Computed values

## Be2SSe (I-42d), at 16 GPa
r²SCAN results
theoretical bandgap energy: 2.94 eV

## 1T-ZrSe2 (P-3m1)
HSE06+D3(BJ) results
theoretical bandgap energy: 0.99 eV
experiment: band gap = 1.2 eV (1T)

## orthorhombic AlWO4 (Cmmm), -2% isotropic strain within the (001) plane
PBEsol results
theoretical bandgap energy: 0.00 eV

## monoclinic CSi2 (P2/m)
HSEsol results
theoretical bandgap energy: 0.00 eV

## cubic Sn2Ag (Fm-3m)
HSE06 results
theoretical bandgap energy: 0.00 eV

## fergusonite lutetium orthotantalate (C2/c), -0.8% isotropic strain within the (001) plane
r²SCAN50+SOC results
theoretical bandgap energy: 9.11 eV

## rhombohedral Fe2KIO6 (R3)
r²SCAN+rVV10 results
theoretical bandgap energy: 1.97 eV

## tetragonal GaIn2P2Sb (I-4m2), at 2 GPa
LAK results
theoretical bandgap energy: 0.93 eV

## A15 AuV3, biaxially strained by +1.6% in the (110) plane, cell otherwise fixed
HSE06 results
theoretical bandgap energy: 0.00 eV
experiment: unstrained AuV3 (A15, Pm-3n): band gap = 0 eV (a metal, no gap)

## Al (P6/mmm)
GAM results
theoretical bandgap energy: 0.00 eV
experiment: Al (Fm-3m): band gap = 0 eV (a metal, no gap)

## MgZn4Se2Te3 (R3m), +2% uniaxial strain along [1-100]
HSE06 results
theoretical bandgap energy: 1.48 eV

## Ni5Pb (R32), on the lattice of Pd5Pb
r²SCAN results
theoretical bandgap energy: 0.00 eV

## tetragonal K2SF4Cl2 (I4/m)
HSE03 results
theoretical bandgap energy: 2.78 eV

## trigonal Ag2SrBaP2 (P-3m1)
HSE06 results
theoretical bandgap energy: 0.76 eV

## ScAu5 (F-43m)
r²SCAN results
theoretical bandgap energy: 0.00 eV

## orthorhombic Ga3In2AsP4 (Imm2)
PBEsol0+SOC results
theoretical bandgap energy: 2.15 eV

## tetragonal Mg2Li2SbP (P4mm)
HSE06 results
theoretical bandgap energy: 1.28 eV

## rhombohedral SnSc2MgO6 (R3)
HISS results
theoretical bandgap energy: 6.56 eV

## trigonal Al3PSb2 (P3m1), at 1.5 GPa
r²SCAN0 results
theoretical bandgap energy: 1.98 eV

## cubic ZnNaCs2F6 (Fm-3m), at 16 GPa
HSEsol results
theoretical bandgap energy: 0.00 eV

## monoclinic SnLi2GeSe3S (Cm), +1.6% isotropic strain within the (100) plane
optB86b-vdW results
theoretical bandgap energy: 1.51 eV

## NaRuF6 (R-3)
r²SCAN results
theoretical bandgap energy: 2.07 eV

## rhombohedral PbNa2GeCl6 (R3)
GW (G0W0@HSE06) results
theoretical bandgap energy: 5.98 eV

## tetragonal Sn2ZrHfTe8 (I-4m2)
HSE06 results
theoretical bandgap energy: 0.00 eV